Calculated properties

Within PET-MAD-S 1.6+D3(BJ) (machine-learned potential), Hg3Bi2S2Cl8 [No. 12] (biaxially strained by +1.6% in the (100) plane, cell otherwise fixed) is found to have an E_strained − E_unstrained of 2.669 meV/atom and a mean biaxial stress (tension positive) of 0.962 GPa.
Within HSE06+D3, SeBr3 [No. 8] is found to have a mean atomic volume of 34 Å^3/atom.
Within DFT-LDA, mercury telluride [No. 164] is found to have a calculated E_gap of 0.0 eV. As measured, HgTe (zincblende, F-43m) has a band gap of 0.0 eV (298 K, zero-gap, direct).
Within DFT-LDA, CuSn3 [No. 221] (remark: doubtful: it includes the strain energy of another functional's geometry) is found to have a formation enthalpy of 0.3 eV/atom.
Within PBEsol+DMFT, WCrNi [No. 74] is found to have a highest long-lived on-site d-electron moment in the paramagnetic (PM) phase of 0.310 μ_B, a maximum instantaneous local moment of a d shell of 1.977 μ_B and a mass enhancement m*/m of 1.294.
In2Al4As5P [No. 156] was studied in PET-MAD-S 1.6 (machine-learned potential), where its Hill shear modulus equals 34.92 GPa, its aggregate Young's modulus Y (VRH) equals 88.97 GPa, its elastic constant C11 equals 115.1 GPa, its elastic constant C12 equals 46.62 GPa, its elastic constant C13 equals 31.61 GPa and its elastic constant C33 equals 140.4 GPa.
CrGeAl2 [No. 139] (10 GPa) was studied in PBEsol+DMFT, where its highest long-lived on-site d-electron moment in the paramagnetic (PM) phase equals 1.467 μ_B and its maximum instantaneous local moment of a d shell equals 2.327 μ_B.
PbGaBO4 [No. 62] was studied in DFT (r2SCAN), where its direction-averaged hole mass mh (harmonic mean) equals 2.941 m_e.
Within DFT-LDA, Mg2AgF5 [No. 63] (biaxially strained by +2% in the (001) plane) is found to have a calculated E_gap of 1.9 eV.
Within DFT-LDA, Cu9InSn2 [No. 187] (remark: doubtful: it includes the strain energy of another functional's geometry) is found to have a formation enthalpy of 0.3 eV/atom.
Within r2SCAN-L, SrY2S3 [No. 164] (ordering with P-3m1 symmetry, 33% of pairs unlike) is found to have a density of states within about 0.4 eV of the Fermi energy of 0.340 states/eV per atom.
Within DFT (PBEsol), Ba2LaSbO6 [No. 148] (biaxially strained by -1.5% in the (0001) plane, cell otherwise fixed) (remark: without LO-TO splitting) is found to have a top zone-centre optical mode of 741 1/cm.
Within HSE06+D3, thiourea (CH4N2S) [Pnma] (+1.2% uniaxial strain along [001]) (remark: doubtful: the cell may not be fully relaxed) is found to have an E_strained − E_unstrained of -0.114 meV/atom and a uniaxial stress (tension positive) of 0.358 GPa.
Cu3Pb [No. 139] was studied in DFT-LDA (remark: doubtful: it includes the strain energy of another functional's geometry), where its energy per atom referenced to the Pmmn structure equals 93.80 meV/atom.
Within DFT (PBEsol), Ce2HfO6 [P-3m1] is found to have a mean atomic volume of 12 Å^3/atom.
Within hybrid DFT (HSE06), SrCa6 [No. 148] is found to have a calculated E_gap of 0.0 eV.
C4H5NO3 [No. 19] (2 GPa) was studied in MS1, where its calculated E_gap equals 4.7 eV.
ZnTa4In5 [No. 123] (in the unit cell of ZnZr4In5) was studied in DFT-LDA, where its density of states within about 0.2 eV of the Fermi energy equals 0.781 states/eV per atom.
Within hybrid DFT (HSE06), K3TaSeTe3 [No. 160] is found to have a mean atomic volume of 39 Å^3/atom.
La8P3NS3 [R-3m] was studied in DFT (PBEsol), where its cell length a equals 8.269 Å, its lattice parameter c equals 20.06 Å, its crystal density equals 5.512 g cm⁻³, its average distance from each atom to its closest neighbor equals 2.791 Å, its shortest center-to-vertex distance in the S coordination polyhedron equals 2.923 Å and its longest S–neighbour distance in the first coordination sphere equals 2.937 Å.
AgAlZrSe4 [No. 82] was studied in DFT (PBEsol), where its mean atomic volume equals 27 Å^3/atom.
Within DFT (PBEsol), A15 Cr3Ir (15 GPa) is found to have a mean atomic volume of 12 Å^3/atom. As measured, Cr3Ir (Pm-3n) at ambient pressure has a volume of 12.71 Å³/atom (diffraction).
RhFe3 [No. 59] was studied in HSEsol (remark: doubtful: it relaxed to a cell whose proportions differ from the given one's by over 8%), where its mean atomic volume equals 13 Å^3/atom.
Within WC, CdSnTe2 [No. 123] is found to have a density of states within about 0.2 eV of the Fermi energy of 0.240 states/eV per atom and a ⟨vF⟩ of 6.448 10⁵ m/s.
Cr8Co [No. 139] was studied in MACE-MPA-0 (machine-learned potential), where its elastic constant C44 equals 99.81 GPa, its Hill-averaged Poisson ratio equals 0.246, its aggregate compressional wave velocity VP equals 6.537 km s⁻¹, its polycrystalline transverse sound velocity equals 3.796 km s⁻¹ and its Debye temperature from elastic wave velocities equals 553.1 K.
Within DFT (r2SCAN), IrRh6In [P4/mmm] (+3% uniaxial strain along [001]) is found to have a 589 nm reflectivity of 76.77 %, an index of refraction n for 589 nm light of 2.525, an index of refraction n for 193 nm light of 0.916 and an optical extinction coefficient at a wavelength of 193 nm of 1.910.
Within rSCAN, HfNi2As2 [No. 139] is found to have a density of states within about 0.2 eV of the Fermi energy of 0.503 states/eV per atom.
Within TASK, TiSnPtS6 [No. 146] is found to have a calculated smallest direct gap of 1.316 eV.
In2Al4As5Sb [No. 156] (in the unit cell of In2Al4P5Sb) was studied in M06-SX, where its calculated E_gap equals 1.2 eV.
Within SG4, In3Ga4Sb4As3 [No. 160] (biaxially strained by +1.2% in the (0001) plane) is found to have an E_strained − E_unstrained of 2.509 meV/atom and a mean biaxial stress (tension positive) of 1.219 GPa.
chalcopyrite lithium indium diselenide was studied in TM (remark: doubtful: it includes the strain energy of another functional's geometry), where its formation enthalpy equals -0.9 eV/atom.
Within DFT (PBEsol), violarite (FeNi2S4) [Fd-3m] is found to have a density of states within about 0.4 eV of the Fermi energy of 0.559 states/eV per atom.